Calculated properties

formula & space group & case & method & remark & result & observed \\
\hline
Ta4GaTe4S4 & F-43m & - & HSE06 hybrid DFT & - & DOS near E_F (about ±0.4 eV) 0.582 states/eV per atom & - \\
Ta2N & P-31m & - & DFT (PBEsol) & - & enthalpy of formation -1.05 eV/atom & formation enthalpy -270.7 kJ/mol (298.15 K, combustion bomb calorimetry) \\
Cs5HF4 & I4/m & point defect H_i[0], simulation box of 30 atoms & DD-RSH-CAM & doubtful & calculated largest E_g near the Fermi energy 3.666 eV & - \\
Zr2Ni3Sn2 & R3m & - & HSE06 hybrid DFT & doubtful: it includes the strain energy of another functional's geometry & enthalpy of formation -0.65 eV/atom & - \\
Fr2Ni3S4 & Fmmm & (110) surface, film 10.1 angstroms in thickness & r2SCAN meta-GGA & - & magnetic moment per atom 0.11 μB/atom & - \\
ordered Cd0.6Hg0.4Se & R3m & point defect Cu_Cd (site 3 of 3), 16.7% Cu substitution & DFT (PBEsol) & - & calculated ε(lowest unoccupied) − ε(highest occupied) 0.000 eV & - \\
Hg3Zn4S7 & I-4m2 & point defect Cl_S (site 2 of 4), site fraction 1/14 & DFT (PBEsol) & - & substitution energy E_sub 0.60 eV & - \\
Ba4SrAu & P2_1/m & - & BLYP+D3(BJ) & doubtful: it includes the strain energy of another functional's geometry & enthalpy of formation -0.11 eV/atom & - \\
BiGaO3 & R-3 & point defect S_O, site fraction 1/24 & HSE06 hybrid DFT & doubtful: it relaxed to a cell whose proportions differ from the given one's by over 8% & substitution energy E_sub 2.07 eV & - \\
K3InBr4 & I4/mmm & (100) surface, film 9.8 angstroms in thickness & HSE03 & - & EA 1.77 eV & - \\
Mg2ScZn & F-43m & point defect V_Sc[0], 32-atom supercell, elemental reference states & LAK & doubtful: it includes the strain energy of another functional's geometry & E_form -0.32 eV & - \\
CdZn4SSe4 & I-4m2 & - & Stillinger-Weber (force field) & - & elastic stiffness c44 35.43 GPa; Poisson's ratio ν_H in the Hill approximation 0.301; polycrystalline longitudinal sound velocity 4.571 km/s; v_t (polycrystal) 2.437 km/s; Debye temperature from elastic constants 284.4 K & - \\